Calculations on In3Pd2Rh (space group P-3m1) with DFT-PBEsol (remark: without LO-TO splitting) yield a highest zone-center phonon of 167 cm⁻¹.
With DFT (r2SCAN), we obtain for AgCu4Zr (space group F-43m) a lowest optical phonon at the zone centre (negative if imaginary) of 118.9 cm⁻¹.
Calculations on MoTa3W4 (space group Cmmm) with DFT (r2SCAN) yield a density of 17.28 g/cm³, a mean distance to the nearest neighbour of 2.771 Å, a lattice constant a of 6.418 Å, a lattice constant b of 9.078 Å, a lattice constant c of 4.533 Å and a mean distance from the Mo site to its 8 nearest neighbours of 2.771 Å.
Calculations on SrZn2 (space group P4/nmm) with DFT (r2SCAN) yield a volume of 25 Å³ per atom. Experiment gives SrZn2 (Imma) a volume of 24.28 Å³/atom (diffraction).
Calculations on GeLi2S3SeSn (space group Cm) with hybrid DFT (HSE06) yield a theoretical band gap of 2.4 eV.
With AM05, we obtain for Ag3Cd2 (space group Immm) (-3% axial strain in the [001] direction) a density of states within about 0.2 eV of the Fermi level of 0.276 states/eV per atom, an energy relative to the unstrained cell of 4.533 meV/atom and a uniaxial stress, positive in tension of -2.767 GPa.
Calculations on Al5Mo (space group P6322) with PBEsol+DMFT yield a largest lasting moment of a d shell in the paramagnet of 0.070 μB, a largest instantaneous moment of a d shell of 1.727 μB and a mass enhancement of the quasiparticles of 1.056.
Calculations on CSi (space group Pmm2) with GW (G₀W₀@r2SCAN) yield a theoretical band gap of 1.4 eV. Measurements on CSi (4H, P63mc) find a band gap of 3.26 eV (300 K).
With PET-OMat-S (machine-learned potential), we obtain for KSe (space group P63/mmc) (remark: without LO-TO splitting) a highest zone-center phonon of 246 cm⁻¹.
Calculations on GeNbS6Zr (space group P3m1) with DFT (LDA) yield a density of states within about 0.2 eV of the Fermi level of 0.284 states/eV per atom.
With DFT-PBEsol, we obtain for BaSrCuAs2 (space group Cmc21) (remark: without LO-TO splitting) a highest zone-center phonon of 201 cm⁻¹.
With optB88-vdW, we obtain for Mo2S2Se4Sn (space group P3m1) a formation energy of -0.5 eV per atom.